CaRu2GeAs [I4mm], -0.5% biaxial strain in the (100) plane by r2SCAN+SOC => electronic DOS in a window of about ±0.2 eV centered on the Fermi energy 0.510 states/eV per atom, energy relative to the unstrained structure 0.577 meV atom⁻¹, mean in-plane normal stress in the tension-positive convention -1.048 GPa
Pt3In [I4/mmm] by HSEsol+SOC => average volume per atom 15.7 Å³ per atom [expt.: Pt3In (Pm-3m): volume 15.86 Å³/atom (diffraction)]
GaAl3N3P [Amm2], -1% uniaxial strain along [010] by r²SCAN => computed band-gap energy 0.00 eV
Sc2Zr2Cd [I4/mmm] by r²SCAN => electronic DOS in a window of about ±0.2 eV centered on the Fermi energy 0.974 states/eV per atom, direction-averaged ω_p 3.176 eV, in-plane Drude plasma frequency 3.646 eV, free-carrier plasma energy in the c direction 1.917 eV, mean ρ_0 × λ over crystal directions 17.16 10⁻¹⁶ Ω m², in-plane ρ_0 × λ (⊥ c) 13.26 10⁻¹⁶ Ω m²
GaAl2N3 [I-4m2], -1.5% uniaxial strain along [001] by PBEsol on HSE06 bands + spin-orbit coupling => direction-averaged μ_e at 300 K 507.8 cm2/V·s, electron mobility along the stress direction at 300 K 572.2 cm2/V·s, average μ_e perpendicular to the stress direction at T = 300 K 475.6 cm2/V·s, μ_h (300 K, directional average) 35.19 cm2/V·s, 300 K mobility of holes in the loading direction 33.67 cm2/V·s, mean hole mobility transverse to the applied stress at 300 K 35.94 cm2/V·s
Sr2La2Ag2SeS5 [Cm] by r²SCAN (remark: without LO-TO splitting) => highest optical phonon frequency at Γ 290 cm-1
half-Heusler ScPtSb [F-43m] by GGA-PBEsol (remark: without LO-TO splitting) => highest optical phonon frequency at Γ 229 cm-1
ordered Cd0.2Zn0.8Se0.8Te0.2 [Cm] by GGA-PBEsol (remark: doubtful) => static relative permittivity 11.0